Computed values

[PBE+D3(BJ)] Zr2S3Te in P3m1, No. 156, neutral vacancy on the sulfur sublattice (VS) (site 1 of 3), 24-atom supercell: average outward displacement of the defect's nearest neighbors = 0.035 Å, greatest distance moved by any host atom = 0.042 Å
[PBE] NiO in Fm-3m (remark: not the ground state): ⟨vF⟩ = 2.884 10⁵ m/s, largest local spin magnetic moment μ_spin = 1.448 μB [observed: ordered moment = 2.2 μB (for Ni, 300 K, magnetic X-ray scattering)]
[PBEsol] Zr2TaCo2Si3 in Cmc21, No. 36: unit-cell edge length a = 3.733 Å, b-axis length = 9.871 Å, c = 12.64 Å
[PBE+D3(BJ)] Bi3SbSe2Te4 in Pm, No. 6: formation enthalpy = -0.25 eV per atom
[PBEsol] TiNbSi4 in F222, No. 22, (110) face, 4.1 Å thick film: specific surface energy = 2.17 J m⁻²
[PBE] Fe in Fm-3m, No. 225, (111) face, 15.7 Å thick film (remark: doubtful: it includes the strain energy of another functional's geometry): specific surface energy = 2.77 J m⁻² [observed: Fe (phase not stated): mean surface energy = 2.1 J/m² (generally measured just below melting point)]
[r²SCAN] Al3GaN4 in P-43m, No. 215: maximum zone-centre vibrational frequency of the computational cell = 723.9 cm^-1, mixing energy relative to AlN and GaN in the F-43m structure = 0.034 meV/atom
[r²SCAN] Sn2ZnO3 in C2/m, No. 12, (100) face, 13.3 Å thick film: electron affinity = 2.94 eV
[PBE] lonsdaleite Si, (0001) face, film thickness: 9.5 Å, termination: H: valence band maximum below the vacuum level = 4.64 eV
[MACE-MPA-0 (machine-learned potential)] Al3As2PO12 in C2: formation enthalpy = -2.38 eV per atom
[r²SCAN] Ge3Si3N8 in Cc, Al substituting for Ge (site 3 of 3), 1 in 6 (remark: doubtful: it includes the strain energy of another functional's geometry): substitutional energy = -1.19 eV
[HSE06@PBE] MgCdZn2O4 in Amm2, No. 38, tin on the cadmium site (SnCd), substituted fraction x = 1/4: computed widest gap in the density of states around EF = 2.072 eV, computed HOMO-LUMO energy gap ΔEHL = 2.072 eV